According to PET-OMat-S (machine-learned potential), Sc4TiVPt6 (C2/m) has a V/N of 17.1 Å³ per atom. According to MS1, Mg3STe2 (Imm2) has a V/N of 29.9 Å³ per atom. According to DFT (PBEsol), calcium metavanadate (C2/m) (-1.5% (001) biaxial strain) (remark: doubtful: two programs disagree under PBEsol) has a V/N of 14.6 Å³ per atom. At the PBEsol+D3 level, zinc-blende carborundum (+1.5% (110) biaxial strain) shows a V/N of 10.7 Å³ per atom. In the lab, unstrained SiC (F-43m) shows a volume of 10.35 Å³/atom (diffraction).